{"formula": "Ga2SeTe", "sg": "R3m, No. 160", "xc": "PET-OMat-S+D3(BJ) (machine-learned potential)", "G_VRH [GPa]": 18.04, "Hill Young's modulus EH [GPa]": 44.50, "elastic stiffness constant C11 [GPa]": 79.03, "elastic stiffness constant C12 [GPa]": 21.39, "elastic stiffness constant C13 [GPa]": 11.19, "elastic stiffness constant C33 [GPa]": 32.20}
{"formula": "gallium telluride", "case": "2D form, uniaxially strained in-plane by +3%, normal to a shortest lattice vector", "xc": "PBE+D3(BJ)", "theoretical direct band gap [eV]": 1.642}
{"formula": "Au2Ga", "sg": "P63/mmc", "xc": "DFT-PBEsol", "volume [A^3/atom]": 16.9, "experiment": "Au2Ga (Cmc21): volume 16.81 Å³/atom (diffraction)"}
{"formula": "Ge3N8Zr3", "sg": "R3, No. 146", "xc": "DFT-PBEsol", "volume [A^3/atom]": 12.5}
{"formula": "CdZnTe2", "sg": "Cm", "case": "+3% biaxial strain in the (001) plane, other dimensions held", "xc": "DFT (r2SCAN)", "hole effective mass mh* harmonically averaged over directions [m0]": 0.255, "avg. in-plane stress (+ = tension) [GPa]": 2.580}
{"formula": "NiPd3Si8", "sg": "Pmmm, No. 47", "xc": "DFT-PBEsol", "near-Fermi-level density of states (DOS, window half-width ≈ 0.4 eV) [states/eV per atom]": 0.311}
{"formula": "CoI2Pd5", "case": "2D form", "xc": "DFT-PBEsol", "electron work function [eV]": 4.32}
{"formula": "AlGaNSb", "sg": "Pmc2_1, No. 26", "case": "in the GaAlNAs lattice", "xc": "hybrid DFT (HSE06)", "theoretical energy gap [eV]": 0.00}
{"formula": "Fe2P2Sc", "sg": "P4/nmm, No. 129", "xc": "DFT-PBE", "heat of formation [eV per atom]": -0.85}
{"formula": "manganese monosilicide", "sg": "P6_3/mmc, No. 194", "case": "initially NiAs-type", "xc": "DFT-PBEsol", "near-Fermi-level density of states (DOS, window half-width ≈ 0.2 eV) [states/eV per atom]": 0.929, "mean carrier speed at the Fermi energy [10⁵ m/s]": 2.954, "spin polarization near EF [%]": -4.75, "largest on-site spin moment [μB]": 0.157, "ΔE (vs. P213 phase) [meV atom⁻¹]": 149.9, "experiment": "MnSi (B20, P213): ordered moment 0.4 μB (for Mn, approximate, helical ordered state)"}
{"formula": "manganese disulfide", "sg": "Pa-3, No. 205", "xc": "RPBE", "net magnetic moment μ [μB per atom]": 0.34}
{"formula": "Al3AsSb2", "sg": "Cc, No. 9", "xc": "SCAN", "remark": "doubtful: it includes the strain energy of another functional's geometry", "energy per atom referenced to the Imm2 atomic arrangement [meV atom⁻¹]": -2.510}